Calculated properties

When orthorhombic BaF₄Zn in Cmc2₁ is calculated with optB86b-vdW, the stiffness matrix element C33 is 78.0 GPa, the stiffness matrix element C44 is 17.4 GPa and the stiffness matrix element C66 is 28.4 GPa. As measured, GaMnPt (P63/mmc) has a saturation moment per atom of 1.05 μB (Ni2In type, powder, magnetometry). When hexagonal GaMnPt is calculated with HSE, the total magnetic moment per atom is 1.46 μ_B/atom. Experimentally, Na2O7Ti3 (P21/m) has an optical gap of 3.7 eV (pristine, undoped, UV-vis diffuse reflectance). We ran B3LYP on monoclinic Na₂O₇Ti₃ in P2₁/m and found that its theoretical minimum direct energy gap is 5.05 eV. When Cd (P63/mmc) is measured, the bulk modulus is 49 GPa (hcp). We ran HSE06+D3, Reuss's bound, as under hydrostatic pressure on hcp Cd in P63/mmc and found that its compression modulus is 60 GPa. We ran HSE06+D3 on CoPt3 in Pm-3m and found that its compression modulus is 262 GPa. Experimentally, AgInTe2 (I-42d) has a band gap of 0.96 eV. We ran HSE on chalcopyrite AgInTe₂ and found that its theoretical E_gap is 0.99 eV. Measurements on CuH (P63mc) find a bulk modulus of 72.5 GPa (298 K, DAC XRD compression). When hexagonal CuH in P6₃mc is calculated with vdW-DF-cx, the compression modulus is 119 GPa. As measured, Mg2GeSe4 (Pnma) has a band gap of 2.02 eV (orthorhombic, single crystal). We ran r2SCAN0 on Mg2GeSe4 in Pnma and found that its theoretical E_gap is 3.43 eV. Measurements on PtS2 (P-3m1) find a volume of 18.26 Å³/atom (diffraction). When 1T-PtS2 in P-3m1 is calculated with optB88-vdW, the cell volume per atom is 19.0 Å3/atom. When antifluorite Mg₂Pb is calculated with HSE06, corrected for spin-orbit coupling, the theoretical E_gap is 0.00 eV. Experimentally, MgO (Fm-3m) has a formation enthalpy of -3.1181 eV/atom (298.15 K, coarse-grained). We ran GGA-PBE on cubic MgO in Fm3̄m and found that its formation energy is -2.68 eV atom⁻¹. In the lab, InNbO6Sr2 (phase not stated) shows a static permittivity of 26 (ceramic, microwave frequency). We ran HSEsol on monoclinic InNbO₆Sr₂ in P2₁/c and found that its total (electronic + ionic) dielectric constant is 24.1.